Calculated properties

BiLaO6Sc2 (space group P-3m1) / DFT-PBEsol / volume per atom 15 Å^3/atom
B2NSb (space group P-6m2) / r2SCAN+rVV10 / formation energy per atom 1.6 eV per atom
O5TaV (space group Pmm2), +1.5% shear, axes [010] and [001] / DFT-r2SCAN / mean NN distance 1.799 Å / shortest center-to-vertex distance in the O coordination polyhedron 1.600 Å / d_max from O to its first coordination shell 2.044 Å
HgLuV (space group Fmm2) / DFT-r2SCAN (remark: doubtful: the gap is so narrow that the bands may be inverted) / hole conductivity effective mass (directional harmonic mean) 2.966 m₀
PbSeTeZn (space group Fmmm) / revPBE / lowest optical phonon frequency at Γ (imaginary shown as negative) -60.16 cm^-1
CuAu-I ordered In0.5Ga0.5As (space group P-4m2), +1.5% uniaxial strain parallel to [110] / AM05 / volume per atom 26 Å^3/atom
K2NaAlF6 (space group Fm-3m), +1% biaxial strain in the (110) plane / DFT-PBEsol (remark: without LO-TO splitting) / highest Γ-point phonon frequency 581 cm^-1 [measured: unstrained K2NaAlF6 (Fm-3m): highest zone-centre phonon = 590 cm⁻¹ (infrared band)]
BaMn4O7Sc (space group C2) / PBE+U / largest atomic spin magnetic moment 4.440 Bohr magnetons